DFT results

FeCo<sub>3</sub> (P-6m2, No. 187) by DFT (PBE) -> cell length a 2.497 Å, c lattice constant 8.222 Å, density ρ 8.704 g/cc, average nearest-neighbour interatomic distance 2.479 Å
rock-salt CaS (Fm-3m), at 2 GPa by DFT (r2SCAN) -> cell length a 5.646 Å, density ρ 2.662 g/cc, average nearest-neighbour interatomic distance 2.823 Å, shortest S–neighbor distance in the first coordination shell 2.823 Å, d<sub>max</sub> from S to its first coordination shell 2.823 Å, ΔV/V<sub>0</sub> -3.007 % [experimental value: CaS (Fm-3m) at ambient pressure: a = 5.697 Å; CaS (oldhamite, cubic, Fm-3m) at ambient pressure: density = 2.58 g/cm³]
Mg<sub>2</sub>GeSiN<sub>4</sub> (Pc, No. 7), under uniaxial strain of -1% in the [100] direction by DFT-LDA -> cell length a 4.997 Å, lattice constant b 6.522 Å, c lattice constant 5.352 Å, density ρ 3.910 g/cc, average nearest-neighbour interatomic distance 1.844 Å, shortest Si–neighbor distance in the first coordination shell 1.738 Å
KNaLi2Se2 (P4mm), -2% biaxial strain in the (001) plane by DFT (PBE) -> cell length a 4.278 Å, c lattice constant 7.451 Å, density ρ 2.848 g/cc, average nearest-neighbour interatomic distance 2.786 Å, shortest Na–neighbor distance in the first coordination shell 3.115 Å
MnSbS<sub>3</sub> (R-3, No. 148), -2.4% (0001) biaxial strain by rVV10 -> cell length a 6.285 Å, c lattice constant 18.05 Å, density ρ 4.403 g/cc, average nearest-neighbour interatomic distance 2.401 Å, shortest S–neighbor distance in the first coordination shell 2.341 Å, d<sub>max</sub> from S to its first coordination shell 2.960 Å
B20 manganese silicide (P2<sub>1</sub>3, No. 198) by DFT (PBEsol) -> cell length a 4.471 Å, density ρ 6.171 g/cc, average nearest-neighbour interatomic distance 2.259 Å, shortest Si–neighbor distance in the first coordination shell 2.259 Å, d<sub>max</sub> from Si to its first coordination shell 2.763 Å [experimental value: a = 4.55 Å (FeSi type (B20)), density = 5.815 g/cm³ (FeSi type)]
LaScO<sub>3</sub> (lanthanum scandium oxide) (P3m1, No. 156) by DFT (PBEsol) -> cell length a 3.679 Å, c lattice constant 5.780 Å, density ρ 5.681 g/cc, average nearest-neighbour interatomic distance 2.180 Å, shortest Sc–X distance (X any atom) 1.984 Å [experimental value: LaScO3 (perovskite, Pnma): density = 5.786 g/cm³ (from unit-cell volume)]
ZnSnO<sub>2</sub> (Pmm2, No. 25), P = 6 GPa by PBE+D3(BJ) -> cell length a 5.438 Å, lattice constant b 5.460 Å, c lattice constant 7.570 Å, density ρ 6.386 g/cc, average nearest-neighbour interatomic distance 2.057 Å, shortest Sn–neighbor distance in the first coordination shell 2.194 Å
LaCo<sub>2</sub>B<sub>2</sub> (I4/mmm, No. 139) by DFT (PBEsol) -> cell length a 3.565 Å, c lattice constant 10.13 Å, density ρ 7.183 g/cc, average nearest-neighbour interatomic distance 2.187 Å [experimental value: a = 3.61, c = 10.2 Å (ThCr2Si2 type, polycrystal, powder X-ray diffraction)]
W<sub>6</sub>Mo (R-3, No. 148), +4.5% (0001) biaxial strain by DFT (r2SCAN) -> cell length a 12.40 Å, c lattice constant 2.662 Å, density ρ 16.84 g/cc, average nearest-neighbour interatomic distance 2.662 Å, shortest W–neighbor distance in the first coordination shell 2.662 Å, d<sub>max</sub> from W to its first coordination shell 2.853 Å
TiO2-II (Pbcn), +1.2% biaxial strain in the (010) plane by DFT (PBEsol) -> cell length a 4.596 Å, lattice constant b 5.432 Å, c lattice constant 4.944 Å, density ρ 4.298 g/cc, average nearest-neighbour interatomic distance 1.881 Å, shortest Ti–neighbor distance in the first coordination shell 1.881 Å [experimental value: TiO2 (Pbcn): a = 4.531, b = 5.501, c = 4.906 Å (powder, on the paper's own axes); unstrained TiO2 (columbite TiO2-II, Pbcn): density = 4.33 g/cm³]
B2 YCu by DFT (PBEsol) -> cell length a 3.425 Å, density ρ 6.302 g/cc, average nearest-neighbour interatomic distance 2.966 Å, shortest Cu–neighbor distance in the first coordination shell 2.966 Å, d<sub>max</sub> from Cu to its first coordination shell 2.966 Å [experimental value: a = 3.476 Å (CsCl type, 298 K)]
MgTiO<sub>3</sub> (magnesium metatitanate) (C2/m, No. 12), +2% (001) biaxial strain by DFT (r2SCAN) -> cell length a 11.38 Å, lattice constant b 3.008 Å, c lattice constant 6.481 Å, density ρ 3.738 g/cc, average nearest-neighbour interatomic distance 1.904 Å, shortest O–neighbor distance in the first coordination shell 1.767 Å [experimental value: unstrained MgTiO3 (R-3): density = 4 g/cm³]
ScBN2 (Cm), at 12 GPa by rev-vdW-DF2 -> cell length a 12.87 Å, lattice constant b 2.764 Å, c lattice constant 7.473 Å, density ρ 3.817 g/cc, average nearest-neighbour interatomic distance 1.672 Å
Mg3F2Br4 (I4/mmm), +2.4% biaxial strain in the (001) plane by DFT (PBEsol) -> cell length a 7.909 Å, c lattice constant 7.540 Å, density ρ 3.032 g/cc, average nearest-neighbour interatomic distance 2.259 Å, shortest F–neighbor distance in the first coordination shell 1.885 Å, d<sub>max</sub> from F to its first coordination shell 1.885 Å
Ge3SSeTe (I4mm) by DFT (PBEsol) -> cell length a 3.985 Å, c lattice constant 17.09 Å, density ρ 5.588 g/cc, average nearest-neighbour interatomic distance 2.600 Å
Sc2In2Al3N7 (R3m), -2% biaxial strain in the (0001) plane by DFT (r2SCAN) -> cell length a 3.023 Å, c lattice constant 53.57 Å, density ρ 5.859 g/cc, average nearest-neighbour interatomic distance 2.131 Å, shortest N–neighbor distance in the first coordination shell 2.064 Å, d<sub>max</sub> from N to its first coordination shell 2.276 Å
DyYFe<sub>2</sub>O<sub>6</sub> (Pmc2<sub>1</sub>, No. 26) by PBE+U -> cell length a 7.698 Å, lattice constant b 5.321 Å, c lattice constant 5.630 Å
Ti<sub>2</sub>Ni (Fd-3m, No. 227), P = 6 GPa by DFT (PBEsol) (remark: doubtful: the cell may not be fully relaxed) -> cell length a 11.01 Å, density ρ 6.148 g/cc, average nearest-neighbour interatomic distance 2.476 Å, shortest Ni–neighbor distance in the first coordination shell 2.415 Å, d<sub>max</sub> from Ni to its first coordination shell 2.830 Å, ΔV/V<sub>0</sub> -3.533 % [experimental value: Ti2Ni (Fd-3m) at ambient pressure: a = 11.319 Å (X-ray and neutron powder diffraction)]
NaFeF<sub>3</sub> (sodium iron trifluoride) (Cmcm, No. 63), FM by DFT (PBE) -> cell length a 3.151 Å, lattice constant b 10.44 Å, c lattice constant 7.470 Å, density ρ 3.673 g/cc, average nearest-neighbour interatomic distance 2.140 Å [experimental value: NaFeF3 (Cmcm): a = 3.138, b = 10.209, c = 7.459 Å (on the paper's own axes)]
SiGe (Cm, No. 8), P = 3 GPa by DFT (PBE) -> cell length a 14.06 Å, lattice constant b 3.929 Å, c lattice constant 6.445 Å, density ρ 3.788 g/cc, average nearest-neighbour interatomic distance 2.374 Å, shortest Ge–neighbor distance in the first coordination shell 2.363 Å
Ti<sub>3</sub>WAl<sub>8</sub> (Amm2, No. 38) by DFT (r2SCAN) -> cell length a 7.904 Å, lattice constant b 3.891 Å, c lattice constant 12.07 Å, density ρ 4.862 g/cc, average nearest-neighbour interatomic distance 2.694 Å
Fe<sub>6</sub>Co (C2/m, No. 12) by DFT (PBE) -> cell length a 16.34 Å, lattice constant b 4.020 Å, c lattice constant 2.462 Å, density ρ 8.133 g/cc, average nearest-neighbour interatomic distance 2.455 Å, lattice angle β of the conventional cell 95.75 °
zinc blende aluminium nitride, +2% (111) biaxial strain by DFT (PBE) -> cell length a 4.456 Å, density ρ 3.079 g/cc, average nearest-neighbour interatomic distance 1.912 Å, shortest N–neighbor distance in the first coordination shell 1.912 Å, d<sub>max</sub> from N to its first coordination shell 1.935 Å, ε<sub>⊥</sub> (normal to the (111) plane) -0.678 % [experimental value: unstrained AlN (P63mc): density = 3.3 g/cm³ (ceramic, AlN > 97%); unstrained AlN (zincblende, F-43m): a = 4.38 Å (298 K)]
Na<sub>4</sub>VNi<sub>3</sub>O<sub>8</sub> (R-3m, No. 166) by PBE+U -> cell length a 6.244 Å, c lattice constant 14.90 Å
CaF2-type nickel disilicide by DFT (PBE) -> cell length a 5.446 Å, density ρ 4.723 g/cc, average nearest-neighbour interatomic distance 2.358 Å [experimental value: a = 5.395 Å (fluorite), density = 4.83 g/cm³ (cubic, 298 K)]
L10 PtZn, -1.2% (001) biaxial strain by DFT (PBE) -> cell length a 2.840 Å, c lattice constant 3.603 Å, density ρ 14.88 g/cc, average nearest-neighbour interatomic distance 2.698 Å, shortest Pt–neighbor distance in the first coordination shell 2.698 Å, d<sub>max</sub> from Pt to its first coordination shell 2.840 Å [experimental value: unstrained PtZn (P4/mmm): a = 2.864, c = 3.51 Å (diffraction)]
AgCu (P3m1, No. 156), -2.25% (11-20) biaxial strain by DFT (r2SCAN) -> cell length a 2.743 Å, c lattice constant 8.605 Å, density ρ 9.906 g/cc, average nearest-neighbour interatomic distance 2.567 Å, shortest Cu–neighbor distance in the first coordination shell 2.457 Å, d<sub>max</sub> from Cu to its first coordination shell 2.849 Å [experimental value: unstrained AgCu (amorphous): density = 9.75 g/cm³ (metallic glass)]
AgLaTa<sub>2</sub>O<sub>7</sub> (P4/mmm, No. 123) by DFT (PBEsol) -> cell length a 3.820 Å, c lattice constant 10.94 Å, density ρ 7.500 g/cc, average nearest-neighbour interatomic distance 2.097 Å
Y<sub>2</sub>InN<sub>3</sub> (P-3m1, No. 164), P = 5 GPa by DFT (PBEsol) -> cell length a 3.388 Å, c lattice constant 8.036 Å, density ρ 6.958 g/cc, average nearest-neighbour interatomic distance 2.362 Å, shortest In–neighbor distance in the first coordination shell 2.352 Å, d<sub>max</sub> from In to its first coordination shell 2.352 Å
TiVP<sub>2</sub>S<sub>6</sub>, sheet by DFT-LDA -> cell length a 5.731 Å, average nearest-neighbour interatomic distance 2.125 Å, separation of the outermost nuclei along the surface normal 3.116 Å, shortest V–neighbor distance in the first coordination shell 2.407 Å, d<sub>max</sub> from V to its first coordination shell 2.407 Å
AuAlI<sub>4</sub> (R-3m, No. 166) by PBE+D3(BJ) -> cell length a 4.092 Å, c lattice constant 38.48 Å, density ρ 6.532 g/cc, average nearest-neighbour interatomic distance 2.900 Å